{"compound": "Na₂MnSnSTe₃", "space_group": "Cm", "method": "PET-OMat-S (machine-learned potential)", "energy of formation [eV/atom]": -0.5}
{"compound": "LiNbOsPb", "space_group": "F-43m", "method": "rev-vdW-DF2", "bulk modulus [GPa]": 152}
{"compound": "HfSnO4", "space_group": "Cmmm", "system": "at 3 GPa", "method": "HSE", "volume [Å³/atom]": 12}
{"compound": "Cs2Al2As2S", "space_group": "C2/m", "method": "PBEsol0", "theoretical band gap [eV]": 3.0}
{"compound": "ScGeSe₃", "space_group": "Cmc2₁", "system": "+1% isotropic strain within the (010) plane", "method": "OFR2", "theoretical band gap [eV]": 0.0}
{"compound": "CdMg₃S₃Se", "space_group": "Pmm2", "method": "r²SCAN", "volume [Å³/atom]": 24}
{"compound": "Sc6InN7", "space_group": "Immm", "method": "r²SCAN", "hole mass (harmonic mean over directions) [m_e]": 0.416}
{"compound": "In₆Sb₃Te₂Se", "space_group": "C2/m", "method": "LDA", "density of states within about 0.4 eV of the Fermi level [states/eV per atom]": 0.396}
{"compound": "NaCuHgSiSSe3", "space_group": "P1", "method": "r²SCAN", "density [g/cm³]": 5.040, "mean distance to the nearest neighbour [Å]": 2.343, "lattice constant a [Å]": 5.777, "lattice constant b [Å]": 5.836, "lattice constant c [Å]": 6.943, "mean distance from the Si site to its 4 nearest neighbours [Å]": 2.257}
{"compound": "Al₂Ga₄As₃Sb₃", "space_group": "P3m1", "method": "r²SCAN", "lowest optical phonon at the zone centre (negative if imaginary) [cm⁻¹]": 33.32, "mean lattice thermal conductivity at 300 K [W/(m K)]": 24.01, "lattice thermal conductivity across the c axis at 300 K [W/(m K)]": 28.25, "mean lattice thermal conductivity at 300 K with a single isotope of each element [W/(m K)]": 24.45}
{"compound": "KNaO", "space_group": "Cmce", "method": "HSE", "remark": "without LO-TO splitting", "top optical phonon [cm-1]": 411}
{"compound": "CeCoSi2", "space_group": "Cmcm", "method": "AM05+SOC", "density of states within about 0.2 eV of the Fermi level [states/eV per atom]": 1.545, "largest spin moment on one atom [μB]": 0.478, "largest orbital moment on one atom, in size [μB]": 0.032}
{"compound": "BaSr₂CaTe₄", "space_group": "P2/m", "method": "WC", "remark": "doubtful: it includes the strain energy of another functional's geometry", "energy of formation [eV/atom]": -1.7}
{"compound": "Al₅Bi₂As₂Sb", "space_group": "R3m", "method": "rSCAN", "remark": "doubtful: the gap is so narrow that the bands may be inverted", "mean electron mass [m_e]": 0.07}
{"compound": "ilmenite-type ZnSnO₃", "system": "+3.6% [0001] uniaxial strain", "method": "GGA-PBEsol", "theoretical band gap [eV]": 1.4, "experiment": "unstrained ZnSnO3 (R-3): band gap = 3.7 eV (powder, optical absorption)"}
{"compound": "Ti₂CrMo₃", "space_group": "R-3m", "method": "HSE", "longitudinal speed of sound in a polycrystal [km/s]": 6.471, "transverse speed of sound in a polycrystal [km/s]": 3.192, "elastic Debye temperature [K]": 426.6}
{"compound": "Cu₂HgO₄", "space_group": "I4₁/amd", "method": "r²SCAN", "remark": "doubtful", "lattice thermal conductivity along the c axis at 300 K [W/(m K)]": 0.289}
{"compound": "SrMg₅P₄", "space_group": "P-3m1", "method": "SevenNet-0+D3(BJ) (machine-learned potential)", "shear modulus (Hill average) [GPa]": 29.96, "Young's modulus (Hill average) [GPa]": 77.68, "elastic constant C11 [GPa]": 104.1, "elastic constant C12 [GPa]": 50.14, "elastic constant C13 [GPa]": 41.83, "elastic constant C33 [GPa]": 98.07}
{"compound": "YPd₆Zn", "space_group": "P4/mmm", "method": "GGA-PBEsol", "theoretical band gap [eV]": 0.0}
{"compound": "HfZr₂VN₄", "space_group": "I4/mmm", "method": "r²SCAN", "remark": "not the ground state", "energy of formation [eV/atom]": -1.8}
{"compound": "cubic BP", "system": "-2% isotropic strain within the (110) plane", "method": "GGA-PBEsol", "theoretical smallest direct gap [eV]": 3.155, "experiment": "BP (F-43m): smallest direct gap = 4.25 eV (film, photo- and electroreflectance)"}
{"compound": "ordered Ga₀.₂₅Al₀.₇₅N", "space_group": "P-4m2", "system": "+2% isotropic strain within the (100) plane", "method": "GGA-PBEsol", "theoretical band gap [eV]": 2.9, "experiment": "Ga0.25Al0.75N (alloy, wurtzite, P63mc): band gap = 5.25 eV (film, 300 K, deep-UV photoluminescence)"}
{"compound": "MgCdZn₃Se₅", "space_group": "R3m", "method": "LDA", "energy of formation [eV/atom]": -0.7}
{"compound": "SiGeCl4", "space_group": "Pmn21", "system": "+1% biaxial strain in the (100) plane", "method": "LDA", "lowest optical phonon at the zone centre (negative if imaginary) [cm⁻¹]": 17.89}